- Cr (Fm-3m, cubic): PBE volume 11.9 Å³/atom; vs observed: volume 12.46 Å³/atom (diffraction)
- CoPdSi4 (P4/mmm): PBEsol density of states within about 0.2 eV of the Fermi level 0.212 states/eV per atom
- MgZnO2 (P3m1, trigonal), ordered P3m1 structure with 17% unlike-atom pairs: PBE+D3 (remark: doubtful: it includes the strain energy of another functional's geometry) energy relative to the P3m1 order with 33% unlike pairs 2.151 meV/atom
- Cd3Mg4S4Se3 (R3m, rhombohedral), +2.4% (11-20) biaxial strain: LAK theoretical smallest direct gap 1.863 eV
- Si3P4 (I-43d, cubic): PET-OMAD-S (machine-learned potential) volume 18.0 Å³/atom
- Sc4AlN5 (R-3m): PBE+D2 (remark: doubtful: it includes the strain energy of another functional's geometry) formation energy -1.85 eV/atom
- chalcopyrite CuInSe2 (I-42d, tetragonal), +1% (001) biaxial strain: PET-OMat-S+D3(BJ) (machine-learned potential) energy relative to the unstrained cell 0.796 meV/atom, mean in-plane stress, positive in tension 0.509 GPa
- SnSi2O6 (C2, monoclinic), at the lattice parameters of TiSi2O6: PBEsol mean distance to the nearest neighbour 1.659 Å, mean distance from the Sn site to its 4 nearest neighbours 1.940 Å